Computed values

Calculations on NbAu2 (space group No. 191) with HSE06 yield a formation energy from the elements of -0.1 eV atom⁻¹.
With LDA, we obtain for BaGa2B2O7 (space group No. 155) a theoretical band gap of 3.9 eV.
Calculations on AlVO4 (space group No. 216) (+2% biaxial strain parallel to (001)) with MS2 yield a theoretical minimum direct band gap of 3.755 eV.
Calculations on TaAl3 (space group No. 123) with r2SCAN yield a lattice parameter a of 2.782 Å, a c-axis length of 8.479 Å, a D_calc of 6.628 g/cc and a mean distance to the closest neighbouring atom of 2.782 Å. Experiment gives TaAl3 (I4/mmm) a density of 7.02 g/cm³ (given as specific gravity).
Calculations on Li2BaGeO4 (space group I-42m) with HSE06+BSE yield a binding energy of the lowest Q = 0 exciton of 0.611 eV, a photon energy of the first optically allowed exciton resonance of 5.096 eV and a n_BSE(589 nm) of 1.904.
Calculations on Sn2Ge3C (space group No. 156) (+2.4% biaxial strain parallel to (10-10)) with MACE-MPA-0 (machine-learned potential) yield a cell volume per atom of 23 Å^3/atom.
With LDA, we obtain for CoCd2O3 (space group No. 9) (remark: not the ground state) a density of states within about 0.4 eV of the Fermi energy of 0.505 states/eV per atom, a spin polarization near EF of -89.22 % and a max. atomic spin moment ms of 2.637 μB.
Calculations on AtCl3 (space group No. 36) ([100], [001] shear strain component = +3.6%) with PET-MAD-S 1.6+D3(BJ) (machine-learned potential) (remark: doubtful: it relaxed to a cell whose proportions differ from the given one's by over 8%; without LO-TO splitting) yield a highest-frequency Γ mode without LO–TO splitting of 304 cm^-1.
With PBEsol, we obtain for BiO2 (space group No. 15) (uniaxial [001] strain of +2%) a static dielectric constant of 29.
Calculations on perovskite KTaO3 (uniaxial [001] strain of +2.4%) with r2SCAN yield a min. optical phonon freq. at Γ (imag. as negative) of -215.0 cm^-1, an ε∞ (isotropic average) of 4.942, a zero-frequency electronic refractive index (directional average) of 2.223 and a birefringence n∥ − n⊥ relative to the optic axis of 0.018. Experiment gives unstrained KTaO3 (Pm-3m) an electronic permittivity of 4.3 (single crystal, infrared reflectivity) and a refractive index of 2.152 (single crystal, refractive index at 1539 nm).
Calculations on TaV3O10 (space group No. 1) with HSE06 yield an ω_max(Γ) of the simulation cell of 1052 cm^-1 and a mixing enthalpy with respect to C2/c Ta2O5 and C2/c V2O5 of 2.662 meV atom⁻¹.
Calculations on Ta3MoAl2C2 (space group No. 156) with PBEsol yield a formation energy from the elements of -0.5 eV atom⁻¹.
Calculations on AuZnGe (space group F-43m) with AM05 yield a theoretical band gap of 0.0 eV.
Calculations on Rb2SnCd2Te4 (space group No. 12) with r2SCAN (remark: doubtful) yield a me* of 0.36 m_e.
Calculations on HfZr3 (space group No. 25) with PBEsol yield a resistivity ρ at 300 K of 49 μΩ cm.
Calculations on InAl7N5AsP2 (space group No. 6) (under uniaxial strain of +2% in the [010] direction, other dimensions fixed) with GW (G0W0 from HSE06) yield a theoretical minimum direct band gap of 1.124 eV.
With PBEsol, we obtain for SiGe3C4 (space group No. 215) an ω_max(Γ) of the simulation cell of 776.1 cm^-1 and a mixing enthalpy with respect to F-43m SiC and F-43m GeC of 4.720 meV atom⁻¹.
With TPSS, we obtain for PbSi3CGe3 (space group Amm2) a theoretical band gap of 0.0 eV.
With optB88-vdW, we obtain for Ra4Sr2Se3S3 (space group No. 5) (remark: doubtful: it includes the strain energy of another functional's geometry) a mixing enthalpy with respect to Immm Ra2SrS3 and Immm Ra2SrSe3 of 6.597 meV atom⁻¹.
Calculations on La2Fe2O3S2 (space group I4/mmm) with r2SCAN yield a density of states within about 0.2 eV of the Fermi energy of 0.252 states/eV per atom, a spin polarization near EF of -99.80 % and a max. atomic spin moment ms of 3.437 μB. In the lab, it shows an ordered moment of 3.3 μB (anti-Sr2MnO2Mn2Sb2 type, tetragonal, for Fe, 1.8 K, neutron powder diffraction).
With r2SCAN, we obtain for Co3Al (space group No. 139) a net magnetic moment μ of 1.2 Bohr magnetons per atom.
Calculations on SrIrNiB2 (space group No. 119) with HSE06 yield a cell volume per atom of 15 Å^3/atom.
Calculations on GaAl2NP2 (space group No. 44) (under 1.5 GPa pressure) with r2SCAN yield a cell volume per atom of 17 Å^3/atom.
Calculations on Mg2GeO4 (space group No. 227) (uniaxial [001] strain of +1.5%) with HISS yield a cell volume per atom of 10 Å^3/atom. When unstrained Mg2GeO4 (Fd-3m) is measured, the volume is 10.01 Å³/atom (diffraction).